Simulation summary

| Formula | Space group | Case | Functional | Remark | Result | measured |
|---|---|---|---|---|---|---|
| Mn2CoAl | F-43m | +3% biaxial strain in the (110) plane | hybrid DFT (HSE06) | doubtful: the run may have ended in a false, metastable or unconverged electronic or spin state | maximum site-projected spin moment 3.797 μB | - |
| KRhF6 | R-3 | at 15 GPa | hybrid DFT (HSE06) | - | maximum site-projected spin moment 1.161 μB | - |
| dichromium triselenide | R-3c, rhombohedral | - | r2SCAN+rVV10 | - | maximum site-projected spin moment 3.179 μB | Cr2Se3 (R-3): ordered moment = 2.6 μB (for Cr, 6.5 K, quoted from the magnetic structure study of Adachi et al.) |
| CoNi3F4Br4 | Cm, monoclinic | - | HISS | not the ground state | maximum site-projected spin moment 2.689 μB | - |
| SrVF6 | R-3m, rhombohedral | - | r2SCANh | - | maximum site-projected spin moment 0.843 μB | - |
| Hf2V2CN3 | P4/mmm, tetragonal | - | DFT (LDA) | doubtful | maximum site-projected spin moment 0.266 μB | - |
| AgCuF6 | P312 | - | DFT (LDA) | - | maximum site-projected spin moment 0.000 μB | - |
| vanadium disulfide | R-3m, rhombohedral | - | HSE06+D3(BJ) | - | maximum site-projected spin moment 1.139 μB | - |
| Cu2CoSiS4 | Pc, monoclinic | - | hybrid DFT (HSE06) | not the ground state | maximum site-projected spin moment 2.555 μB | - |
| InGaAlVAs4 | Pm | +1.6% uniaxial strain along [100] | DFT (LDA) | - | maximum site-projected spin moment 2.239 μB | - |
| Rb2MnI4 | I4/mmm, tetragonal | under biaxial strain of -2.25% in the (001) plane | r2SCAN+rVV10 | - | maximum site-projected spin moment 4.557 μB | - |
| Sr2MnTeO6 | I4/m, tetragonal | - | hybrid DFT (HSE06) | not the ground state | maximum site-projected spin moment 4.402 μB | - |
| CoNi7 | Fm-3m | - | hybrid DFT (HSE06) | - | maximum site-projected spin moment 2.149 μB; Poisson's ratio νH in the Hill approximation 0.220; aggregate compressional wave velocity VP 5.262 km/s; S-wave velocity of the polycrystalline material 3.153 km/s; Debye temperature derived from elastic moduli 467.7 K | - |
| SrPbFeTaO6 | F-43m, cubic | - | OFR2 | not the ground state | maximum site-projected spin moment 4.018 μB | - |
| erbium oxyfluoride | R-3m, rhombohedral | - | DFT (r2SCAN) | - | maximum site-projected spin moment 2.953 μB | - |
| PbRuTeO6 | P312, trigonal | under 5 GPa pressure | DFT-PBEsol | - | maximum site-projected spin moment 1.142 μB | - |
| CuFe2IO6 | R3 | - | vdW-DF2 | - | maximum site-projected spin moment 3.623 μB | - |
| CrTiSi3C5 | P3m1, trigonal | - | DFT (r2SCAN) | - | maximum site-projected spin moment 1.935 μB | - |
| Ni2GeO4 | Fd-3m | -1% biaxial strain in the (001) plane | PBEsol0 | - | maximum site-projected spin moment 1.721 μB; elastic strain energy 2.142 meV atom⁻¹; avg. in-plane stress (+ = tension) -3.602 GPa | unstrained Ni2GeO4 (cubic, Fd-3m): ordered moment = 2.2 μB (for Ni, 4.2 K) |
| LuNiF6 | R-3, rhombohedral | lattice fixed to that of LuRhF6 | hybrid DFT (HSE06) | - | maximum site-projected spin moment 0.888 μB | - |
| Li2CrOF5 | Cm, monoclinic | - | r2SCAN+rVV10 | - | maximum site-projected spin moment 1.200 μB | - |
| LiSrCuF6 | P312, trigonal | +2.25% strain along [1-100], no Poisson relaxation | hybrid DFT (HSE06) | - | maximum site-projected spin moment 1.312 μB; elastic strain energy 1.943 meV atom⁻¹; σ (uniaxial, tension positive) 2.038 GPa | - |
| SrCoS2O8 | C2/m, monoclinic | lattice fixed to that of BaCoS2O8 | DFT (r2SCAN) | - | maximum site-projected spin moment 2.654 μB | - |
| copper(II) selenite | P-1, triclinic | lattice fixed to that of AgSeO3 | vdW-DF-cx | - | maximum site-projected spin moment 0.208 μB | unstrained CuSeO3 (monoclinic, P21/c): ordered moment = 0.46 μB (for Cu, 1.5 K, neutron diffraction) |